DFT results

[PBE] Zn₂SSe (No. 160): calculated widest gap near the Fermi level = 1.537 eV, calculated gap between filled and empty levels = 1.537 eV
[vdW-DF-cx] MoF3 (R-3c): calculated widest gap near the Fermi level = 1.465 eV, calculated gap between filled and empty levels = 1.465 eV
[SCAN] ScSi₂TaO₈ (No. 119), Sb substitutional on Si (Sb_Si) (site 2 of 2), 1 in every 6 substituted: calculated widest gap near the Fermi level = 2.824 eV, calculated gap between filled and empty levels = 0.486 eV
[PBE0] Ga₂SeS (No. 187), neutral S-on-Se antisite (S_Se), supercell of 72 atoms: calculated widest gap near the Fermi level = 2.637 eV, calculated gap between filled and empty levels = 2.637 eV
[SCAN] HfSSe, sheet: calculated widest gap near the Fermi level = 0.967 eV, calculated gap between filled and empty levels = 0.967 eV
[HSE06] carbon, substitutional Si impurity (Si_C) in a sheet, 3.12% Si doping: calculated widest gap near the Fermi level = 0.221 eV, calculated gap between filled and empty levels = 0.221 eV
[LDA (VWN)] WMoS2Se2 (P3m1), Ta substituting for W, 1 in 4: calculated widest gap near the Fermi level = 0.417 eV, calculated gap between filled and empty levels = 0.000 eV [experimental value: WMoS2Se2 (alloy, P63/mmc): optical gap = 1.74 eV (nanostructure, UV-Vis absorbance)]
[PBE] InAlS₃ (No. 148): calculated widest gap near the Fermi level = 1.259 eV, calculated gap between filled and empty levels = 1.259 eV
[PBE+D3] In₃AlO₆ (No. 146): calculated widest gap near the Fermi level = 1.528 eV, calculated gap between filled and empty levels = 1.528 eV
[r2SCAN] AgAuO (No. 67), Ni substitutional on Au (Ni_Au), 1 in every 8 substituted: calculated widest gap near the Fermi level = 0.696 eV, calculated gap between filled and empty levels = 0.696 eV
[r2SCAN+rVV10] β-silicon nitride, O substitutional on N (O_N) (site 2 of 2), 12.5% O doping: calculated widest gap near the Fermi level = 4.304 eV, calculated gap between filled and empty levels = 0.000 eV [experimental value: undoped Si3N4 (amorphous): band gap = 5.0 eV (approximate value)]
[PBEsol] wurtzite zinc oxide (No. 186), neutral H in an interstitial position (Hᵢ), supercell of 36 atoms: calculated widest gap near the Fermi level = 0.629 eV, calculated gap between filled and empty levels = 0.000 eV [experimental value: undoped ZnO (P63mc): band gap = 3.4 eV]
[HSE06@PBE] WMoS4 (Pmma), neutral S vacancy (next to 1 Mo and 2 W), 24-atom cell: calculated widest gap near the Fermi level = 0.863 eV, calculated gap between filled and empty levels = 0.863 eV [experimental value: undoped WMoS4 (alloy, P63/mmc): band gap = 1.4 eV (photoluminescence at ambient conditions)]
[SCAN] GeSi₉ (No. 8), B substitutional on Si (B_Si) (site 6 of 9), 11.1% B doping: calculated widest gap near the Fermi level = 0.420 eV, calculated gap between filled and empty levels = 0.000 eV
[r2SCAN] CuGaW₂O₈ (No. 3), neutral O vacancy (V_O) (site 2 of 4), supercell of 24 atoms: calculated widest gap near the Fermi level = 0.724 eV, calculated gap between filled and empty levels = 0.724 eV
[PBEsol] ilmenite NiTiO3 (R-3), Cr substituting for Ni, 1 in 8 (remark: not the ground state): calculated widest gap near the Fermi level = 0.662 eV, calculated gap between filled and empty levels = 0.000 eV